We ran r²SCAN on the (100) facet of Co₂PdNi (I4̄m2, No. 119) (7.3 Å thick) and found that its workfunction is 4.64 eV.

When the (110) surface of FeIr2Rh (Pmm2) (4.3 Å film) is calculated with GGA-PBEsol (remark: not the ground state), the magnetic moment is 0.70 μ_B/atom.

When Sb substituting for Te (Sb_Te) (site 3 of 3) in ordered MoVS₂.₅Te₁.₅ (Cm, No. 8) (substituted fraction x = 1/6) is calculated with r²SCAN+D3(BJ), the unit-cell edge length a is 26.62 angstrom, the b-axis lattice constant is 3.242 angstrom, the cell length c is 5.671 angstrom, the average distance from the dopant site to its 3 nearest neighbors is 2.805 angstrom and the relative change in mean atomic volume is -0.590 %.

When the (010) facet of TlTaSe₃ (Pnma, No. 62) (7.2 Å thick) is calculated with GGA-PBEsol, the surface energy is 0.24 J m-2.

We ran r²SCAN on CuPtF₆ (P1̄, No. 2) and found that its unit-cell edge length a is 4.904 angstrom, its b-axis lattice constant is 4.918 angstrom and its cell length c is 9.620 angstrom. In the lab, it shows a = 4.952, b = 4.985, c = 9.624 Å (single crystal, X-ray diffraction, on the paper's own axes).

When Nd₂Fe₂O₃Se₂ (I4/mmm, No. 139) is calculated with GGA-PBEsol, the magnetic moment is 1.45 μ_B/atom.

We ran r²SCAN on neutral interstitial Ag (Agᵢ) in Mg₄La₅Ag (P4/mmm, No. 123) (40-atom supercell, elemental reference states) and found that its defect formation energy is 0.68 eV.

We ran GGA-PBEsol on the (110) facet of L21 TiMn₂Al (10.4 Å thick) (remark: doubtful) and found that its D(E) averaged from about 0.2 eV below to about 0.2 eV above EF is 0.944 states/eV per atom, its near-EF spin polarization is -39.12 % and its largest atomic spin magnetic moment is 2.507 μ_B.

When Al₈C₃N₄ (R3̄m, No. 166) is calculated with r²SCAN+D3(BJ), the D(E) averaged from about 0.4 eV below to about 0.4 eV above EF is 0.080 states/eV per atom.

When MgCu₂Se₂ (R3̄m, No. 166) is calculated with optB86b-vdW, the calculated energy gap is 0.17 eV.

We ran r²SCAN+D3(BJ) on neutral interstitial Te (Teᵢ) in Cd₄Hg₂Se₃Te₃ (P3m1, No. 156) (calculated in a cell of 36 atoms) and found that its calculated largest energy gap near the Fermi level is 0.399 eV and its calculated electronic gap between occupied and empty levels is 0.399 eV.

We ran GGA-PBEsol on the (101̄1) facet of Pd₂NiGe₄ (R3̄m, No. 166) (9.9 Å thick) and found that its workfunction is 4.59 eV.

We ran GGA-PBEsol on orthorhombic-I zirconium dioxide (Pbca, No. 61) and found that its mean atomic volume is 11.1 Å^3/atom. Experiment gives ZrO2 (P21/c) a volume of 11.70 Å³/atom (diffraction).

When a two-dimensional (2D) nanosheet of ordered MoS₁.₅Te₀.₅ (Pmc2₁, No. 26) (1-layer) is calculated with r²SCAN+rVV10, the cleavage energy is 0.38 J m-2.

We ran r²SCAN+D3(BJ) on Sr substituting for Ti (SrTi) in titanium trisulfide (P2₁/m, No. 11) (substituted fraction x = 1/8) and found that its unit-cell edge length a is 5.006 angstrom, its b-axis lattice constant is 3.487 angstrom, its cell length c is 9.080 angstrom, its average distance from the dopant site to its 8 nearest neighbors is 2.948 angstrom and its relative change in mean atomic volume is 7.019 %.

When the (112̄0) facet of Eu₂PBr (R3̄m, No. 166) (4.2 Å thick) is calculated with GGA-PBEsol, the magnetic moment is 3.50 μ_B/atom.

When the (110) facet of Na₂HgSe₂ (I4/mmm, No. 139) (9.0 Å thick) is calculated with DFT-LDA, the calculated minimum direct energy gap is 1.380 eV.

When Mg substituting for Ni in B2 NiAl (Pm-3m) (1 in 16) is calculated with MACE-MPA-0 (machine-learned potential), the substitutional energy is 2.23 eV.

We ran GGA-PBEsol on HfTaVC2 (R3m) and found that its lowest zone-center optical phonon frequency (negative if imaginary) is 84.99 cm^-1.

We ran mBEEF on Sr₂La₂MgIn₃ (R3m, No. 160) and found that its D(E) averaged from about 0.4 eV below to about 0.4 eV above EF is 0.682 states/eV per atom.

We ran HSE on the (001) facet of CaCuO₂ (Cmcm, No. 63) (3.8 Å thick) and found that its calculated energy gap is 1.27 eV. When bulk CaCuO2 (P4/mmm) is measured, the band gap is 1.5 eV.

We ran GGA-PBEsol on NiPt₂Ag₅ (Cmmm, No. 65) and found that its mean atomic volume is 15.4 Å^3/atom.

When SnGeBi₂Te₅ (R3m, No. 160) is calculated with revTPSS, the calculated largest energy gap near the Fermi level is 0.237 eV and the calculated electronic gap between occupied and empty levels is 0.237 eV.

When barium diselenite (C2/c, No. 15) is calculated with SevenNet-l3i5+D3(BJ) (machine-learned potential), the Hill shear modulus is 14.65 GPa, the Young's modulus (Voigt–Reuss–Hill average) is 36.69 GPa and the ν_VRH is 0.252.